Formula  Symmetry  System  measured  Theory  Remark  Top optical phonon [cm-1]
SnGeSi6  Pmm2  -  -  SevenNet-0 (machine-learned potential)  without LO-TO splitting  420
CsLaIn2I6  R3  +0.8% biaxial strain in the (0001) plane  -  r2SCAN  without LO-TO splitting  125
Ir2CuGa  Fm-3m  on the lattice of Ir2CuAl  -  r2SCAN  without LO-TO splitting  233
rhombohedral BiFeO3  R3c  +1% biaxial strain in the (10-10) plane  unstrained BiFeO3 (R3c): highest zone-centre phonon 598.84 cm⁻¹ (E mode, highest Raman-active mode)  HSE06  without LO-TO splitting  673
Hf3Sb2  R-3m  -  -  PBEsol  without LO-TO splitting  195
Ag3Ga  Pm-3m  -  -  r2SCAN  without LO-TO splitting  159
Hf2Al  I4/mmm  -  -  HSE06  without LO-TO splitting  267
BaO (barium monoxide)  F-43m  -  BaO (Fm-3m): highest zone-centre phonon 146 cm⁻¹ (infrared TO mode)  PET-OMAD-S (machine-learned potential)  without LO-TO splitting  268